Formula; Space group; Case; Theory; Remark; Result; observed
NiZnInBi; P3m1; +1.5% biaxial strain in the (0001) plane, other dimensions held; SCAN; -; "density of states within about 0.2 eV of the Fermi level 0.385 states/eV per atom; mean Fermi velocity 8.002 10⁵ m/s"; -
Ge (germanium); P4_32_12; -; GFN1-xTB (tight binding); -; "shear modulus (Hill average) 37.96 GPa; Young's modulus (Hill average) 93.68 GPa; elastic constant C11 134.0 GPa; elastic constant C12 35.04 GPa; elastic constant C13 32.46 GPa"; Ge (Fd-3m): shear modulus = 55.3 GPa, Young's modulus = 130 GPa
IrPdGeSi; Pm; ε_biax = -1.2% in the (100) plane; DFT (LDA); -; "density of states within about 0.2 eV of the Fermi level 0.212 states/eV per atom; energy relative to the unstrained cell 4.268 meV/atom; mean in-plane stress, positive in tension -3.785 GPa"; -
TaSiCSn; P3m1; -; DFT (PBE); -; "density 8.646 g/cm³; mean distance to the nearest neighbour 2.271 Å; lattice constant a 3.095 Å; lattice constant c 15.74 Å; mean distance from the Ta site to its first shell of neighbours 2.995 Å"; -
InGaS2; -; two-dimensional (2D) nanosheet; WC; -; mean electron effective mass 0.21 m_e; -
Al3InP4; P-43m; +1% axial strain in the [001] direction; PET-OMAD-S (machine-learned potential); -; lowest optical phonon at the zone centre (negative if imaginary) 83.02 cm⁻¹; -
InScMn2O6; P-3m1; ε_biax = -1.2% in the (0001) plane; DFT (LDA); -; "density of states within about 0.2 eV of the Fermi level 0.142 states/eV per atom; spin polarisation near the Fermi level -12.09 %; largest spin moment on one atom 3.580 μB"; -
C15 CaAl2; -; at p = 1 GPa; DFT (PBEsol); -; volume 21 Å³/atom; CaAl2 (Fd-3m) at ambient pressure: volume = 21.49 Å³/atom (diffraction)
As2Se3 (diarsenic triselenide); -; two-dimensional (2D) nanosheet, +2.4% in-plane uniaxial strain perpendicular to the shortest lattice vector, other dimensions fixed; DFT (PBE); -; "mean distance to the nearest neighbour 2.521 Å; height between the outermost atoms 5.693 Å; shortest distance from Se to its first shell of neighbours 2.426 Å; longest distance from Se to its first shell of neighbours 2.825 Å"; -
BaLuMn2O5; P4/nmm; -; PBE+U; -; net magnetic moment 0.0 μB/atom; -
SnSi5; Amm2; -; DFT (PBE); -; formation energy 0.1 eV/atom; -
WMoS2Te2; P3m1; -; rev-vdW-DF2; -; calculated smallest direct gap 1.168 eV; -
AlB3N4; P-43m; -; GW (G0W0@PBEsol); -; calculated band gap 5.1 eV; -
MgAl2HfO6; R32; -; MACE-MPA-0+D3(BJ) (machine-learned potential); -; lowest optical phonon at the zone centre (negative if imaginary) -192.0 cm⁻¹; -
HfW2VO8; P2/m; on the lattice of HfW2NbO8; AM05; -; density of states within about 0.4 eV of the Fermi level 0.508 states/eV per atom; -
Sc2InGaO6; R3; +2.4% uniaxial strain along [11-20]; MACE-MPA-0 (machine-learned potential); -; "energy relative to the unstrained cell 4.189 meV/atom; uniaxial stress, positive in tension 4.813 GPa"; -
HAlO2; Pnnm; -; PBE+D3(BJ); -; formation energy -2.4 eV/atom; HAlO2 (phase not stated): formation enthalpy = -2.55 eV/atom (298 K)
CuGaAsCl; R3m; -; DFT (LDA); -; lowest optical phonon at the zone centre (negative if imaginary) 65.35 cm⁻¹; -
LuF3 (lutetium(III) fluoride); P-3m1; ε_biax = +2.4% in the (0001) plane; PET-MAD-S 1.6 (machine-learned potential); -; volume 14 Å³/atom; -
RbN2; I4/mmm; ε_biax = +1.5% in the (100) plane, all other strains zero; DFT (LDA); -; lowest optical phonon at the zone centre (negative if imaginary) 186.4 cm⁻¹; -
Li2BiNbO6; R3; -; revPBE; doubtful: it includes the strain energy of another functional's geometry; formation energy -1.7 eV/atom; -
TbAl4; Imma; ε_biax = -3% in the (001) plane, all other strains zero; DFT (PBEsol); -; "density of states within about 0.2 eV of the Fermi level 1.547 states/eV per atom; spin polarisation near the Fermi level -85.01 %; largest spin moment on one atom 5.911 μB; energy relative to the unstrained cell 19.20 meV/atom; mean in-plane stress, positive in tension -6.082 GPa"; -
rock-salt NaF; Fm-3m; -; PBE+D4; -; calculated smallest direct gap 6.082 eV; band gap = 11.5 eV (approximate value)
TiMoS4; P-6m2; +1.5% axial strain in the [1-100] direction; DFT (LDA); -; "energy relative to the unstrained cell 2.244 meV/atom; uniaxial stress, positive in tension 2.717 GPa"; -
AuCu3-type LaPb3; -; -; DFT (PBE); -; lowest optical phonon at the zone centre (negative if imaginary) 54.49 cm⁻¹; -
GeBi2Te4; -; two-dimensional (2D) nanosheet; DFT (PBEsol); without LO-TO splitting; highest zone-center phonon frequency 180 cm-1; -
In3GaP4; R3m; +3% axial strain in the [0001] direction; DFT (LDA); -; calculated band gap 0.3 eV; In0.75Ga0.25P (P63mc): band gap = 1.6 eV (nanostructure, 10 K, photoluminescence assigned to band-to-band emission)
K2TeI6; Fm-3m; -; vdW-DF; doubtful; hole mass (harmonic mean over directions) 0.880 m_e; -
alpha-PbO2-type tin(IV) oxide; Pbcn; -; SevenNet-l3i5 (machine-learned potential); -; volume 12 Å³/atom; SnO2 (P42/mnm): volume = 11.97 Å³/atom (diffraction)
cubic perovskite strontium tin oxide; -; -1% axial strain in the [001] direction; GW (G0W0@PBE); -; calculated band gap 2.5 eV; unstrained SrSnO3 (Pnma): optical gap = 4.1 eV (roughly, an indirect gap, at an unstated temperature)
Ag2ZnO4; I4_1/amd; -; DFT (PBEsol); doubtful; lattice constant c 10.88 Å; -
VW3; Cmmm; -; PET-OMAD-S (machine-learned potential); without LO-TO splitting; highest zone-center phonon frequency 272 cm-1; -